β-Li3PO4 (Pmn2_1, #31)
functional: BLYP
calculated bandgap: 5.7 eV
measured: Li3PO4 (Pnma): optical gap = 8.16 eV (single crystal, 293 K, optical absorption edge at K = 100 cm-1)

ordered Zr0.2Ti0.8N (I4/m, #87), -4.5% axial strain in the [100] direction
functional: DFT (PBE)
calculated bandgap: 0.0 eV